Simulation summary

formula	symmetry	system	measured	method	remark	result
CoPtCu intermetallic	P3m1	(0001) biaxial strain, ε = -1.6%	-	DFT (PBEsol)	-	cell parameter a 2.597 Å; unit-cell parameter c 6.369 Å; D_calc 14.18 g/cm^3; mean distance to the closest neighbouring atom 2.528 Å; minimum distance from Pt to its nearest neighbors 2.597 Å; maximum distance from Pt to its first-shell neighbors 2.687 Å
fluorite CdF₂	Fm3̄m	-3.6% (001) biaxial strain, out-of-plane dimension fixed	unstrained CdF2 (fluorite, Fm-3m): static permittivity 8.33 (298 K)	DFT (PBEsol)	-	static dielectric constant κ 7.0
W4S5Se3	P3m1	-2% biaxial strain in the (0001) plane	-	PET-OMAD-S+D3(BJ) (machine-learned potential)	-	strain energy E_s 13.54 meV/atom; average in-plane stress (tensile positive) -6.429 GPa
defect chalcopyrite ZnGa₂S₄	-	-	-	PET-OMAD-S (machine-learned potential)	-	cell volume per atom 20.4 Å^3/atom
HfSnS₃Se	P3m1	+1.2% [11̄00] uniaxial strain	-	optB88-vdW	-	directionally averaged hole effective mass (harmonic mean) 0.319 m₀
Al₄SbP₃	P4̄3m	+1% [001] uniaxial strain	-	HSE06@PBE	-	calculated lowest direct band-gap energy E_dir 1.204 eV
zinc tin oxide ZnSnO₂	P4mm	-	-	SevenNet-0+D3(BJ) (machine-learned potential)	doubtful: the cell is unstable against strain in DFT	elastic stiffness constant C11 82.10 GPa; elastic stiffness constant C12 61.21 GPa; elastic stiffness constant C13 8.38 GPa; elastic stiffness constant C33 34.28 GPa; elastic stiffness constant C44 -3.62 GPa
tetragonal ZrH₂	-	under an applied pressure of 12 GPa	-	r2SCAN meta-GGA	-	density of electronic states g(E) within roughly 0.2 eV on either side of the Fermi level 0.162 states/eV per atom
HfZrCN	P4/mmm	-	-	DFT (PBEsol)	-	cell parameter a 3.241 Å; unit-cell parameter c 4.578 Å; D_calc 10.21 g/cm^3; mean distance to the closest neighbouring atom 2.289 Å
PdCo₂GeSi₂	P4mm	under an applied pressure of 4 GPa	-	r2SCAN meta-GGA	-	calculated band gap 0.00 eV
SiO₂	P6₂22	under an applied pressure of 10 GPa	SiO2 (P6222) at ambient pressure: volume 13.23 Å³/atom (diffraction)	non-SCC DFTB (tight binding)	-	cell volume per atom 12.2 Å^3/atom
CdSnSbBi	R3m	-	-	DFT (PBE)	doubtful	Fermi velocity averaged over the Fermi surface 7.777 10⁵ m/s
rutile NiF2	P42/mnm	-	transverse speed of sound 3.088 km/s (rutile, 300 K, isotropic Hill average from single-crystal elastic constants, ultrasonic pulse), Debye temperature 461.9 K (rutile, 300 K, from elastic constants, from Hill average sound velocities at room temperature, ultrasonic pulse)	DFT (PBE)	-	transverse sound velocity v_t of the polycrystalline aggregate 2.926 km s⁻¹; elastic Debye temperature θ_D 433.3 K
Co₂AgCu₂ intermetallic	R3̄m	(0001) biaxial strain, ε = +2.4%	-	r2SCAN meta-GGA	-	calculated band gap 0.00 eV
NbMoO4	-	sheet	-	DFT (PBE)	-	calculated band gap 0.00 eV
KBiPb2O6	I-42m	-	-	LDA+U	-	cell volume per atom 14.2 Å^3/atom